Computed values

formula  space group  method  atomic volume [Å^3/atom]  experimental value
Ba₄Zn₂O  P4/nmm  r2SCAN meta-GGA  33.0  -
CsGdNi4Si4  P4/mmm  r2SCAN meta-GGA  18.8  -
ScPaHf23Si7O64  P1  r2SCAN meta-GGA  10.7  -
Pt6Sn5  C2/c  DFT (PBEsol)  19.4  -
La₆MgO₄(PO₄)₄  P1̄  HSE06 hybrid DFT  13.7  -
Pd₈GeTe  P4̄  r2SCAN+rVV10  16.0  -
LaGdUO6  P21/m  r2SCAN meta-GGA  13.8  -
NaWO3  C2/m  r2SCAN meta-GGA  11.8  NaWO3 (Pm-3m): volume = 11.50 Å³/atom (diffraction)